* Sr2CaTi3O9 (P4/mmm): hybrid DFT (HSE06) computed least direct gap 3.78 eV
* CsNaZn3O4 (Cm): hybrid DFT (HSE06) computed least direct gap 3.13 eV
* Al2 Na2 S3 Te1 (Fmm2): hybrid DFT (HSE06) computed least direct gap 3.86 eV
* As1 N1 O1 Th2 (P3m1): hybrid DFT (HSE06) computed least direct gap 1.72 eV
* S2 Tl1 Y1 (R-3m): hybrid DFT (HSE06) computed least direct gap 3.27 eV, computed band gap with spin-orbit coupling 1.93 eV, density 5.65 g/cm³, energy above competing phases -27 meV/atom
* As1 Br3 Hg3 (P-3m1): hybrid DFT (HSE06) computed least direct gap 1.51 eV
* Ba2 Cu1 F6 (Cmce): PBE0 computed least direct gap 5.73 eV, density 5.39 g/cm³, energy above competing phases 7 meV/atom
* Ba2YTaO6 (I4/m): r2SCANh computed least direct gap 4.94 eV, computed band gap with spin-orbit coupling 4.87 eV, density 7.09 g/cm³; vs expt.: Ba2YTaO6 (Fm-3m): band gap = 4.6 eV (powder, diffuse reflectance)
* Al1 Sc1 Te3 (Ama2): hybrid DFT (HSE06) computed least direct gap 1.39 eV, computed band gap with spin-orbit coupling 1.18 eV
* Ca3 I8 K2 (C2/m): hybrid DFT (HSE06) computed least direct gap 5.11 eV
* Li2 O4 Si1 Sr1 (P3_121): hybrid DFT (HSE06) computed least direct gap 6.68 eV
* Mn2ZrF8·6H2O (C2/c): r2SCAN+U+rVV10 computed least direct gap 4.23 eV
* Sr4CoNbO8 (Cmmm): hybrid DFT (HSE06) computed least direct gap 3.68 eV, computed band gap with spin-orbit coupling 3.68 eV
* Ba2Ca(BO3)2 (C2/m): hybrid DFT (HSE06) computed least direct gap 5.90 eV
* Ni1 O4 V1 (C2/c): hybrid DFT (HSE06) computed least direct gap 2.19 eV, density 4.30 g/cm³, energy above competing phases 161 meV/atom
* RbBSe3 (P21/c): hybrid DFT (HSE06) computed least direct gap 2.63 eV
* Cd3 Mn1 S4 (P-43m): hybrid DFT (HSE06) computed least direct gap 2.32 eV, computed band gap with spin-orbit coupling 2.31 eV, density 4.37 g/cm³, energy above competing phases 9 meV/atom
* K2NaAlF6 (Fm-3m): hybrid DFT (HSE06) computed least direct gap 9.51 eV
* Co1 La1 O3 (C2/c): r2SCANh computed least direct gap 1.93 eV, density 7.19 g/cm³, energy above competing phases -34 meV/atom; vs expt.: Co1 La1 O3 (R-3c): band gap = 0.3 eV, density = 7280 kg/m³, or 7.28 g/cm³ (298 K, theoretical density from lattice constants)
* H1 K1 O5 Si2 (C2/m): hybrid DFT (HSE06) computed least direct gap 6.72 eV
* α-PbO2-type MgF2: hybrid DFT (HSE06) computed least direct gap 9.66 eV; vs expt.: MgF2 (P42/mnm): optical gap = 11.8 eV (single crystal)
* B1 H7 Li1 N1 (Pnma): hybrid DFT (HSE06) computed least direct gap 7.38 eV
* Ba1 P3 (P2_1/c): hybrid DFT (HSE06) computed least direct gap 2.21 eV
* As1 Cu1 Mg1 (P4/nmm): DFT (r2SCAN) computed least direct gap 0.12 eV, computed band gap with spin-orbit coupling 0.06 eV
* As2 Ca3 P1 (P-62m): hybrid DFT (HSE06) computed least direct gap 1.65 eV
* Cd2 O4 Ti1 (Fd-3m): hybrid DFT (HSE06) computed least direct gap 3.93 eV
* Mg2 P4 Si1 Sn1 (I-4): hybrid DFT (HSE06) computed least direct gap 2.34 eV
* O7 Si2 Ti2 (C2/m): hybrid DFT (HSE06) computed least direct gap 3.22 eV
* Cr1 O6 P2 (C2/c): hybrid DFT (HSE06) computed least direct gap 3.69 eV, density 3.20 g/cm³, energy above competing phases 72 meV/atom
* Mg2 O4 Zr1 (P4_322): hybrid DFT (HSE06) computed least direct gap 6.31 eV
* Be1 N2 Sr2 (I4/mmm): hybrid DFT (HSE06) computed least direct gap 1.83 eV, computed band gap with spin-orbit coupling 1.79 eV
* AgZn2GaS4 (I-42m): hybrid DFT (HSE06) computed least direct gap 2.72 eV, computed band gap with spin-orbit coupling 2.71 eV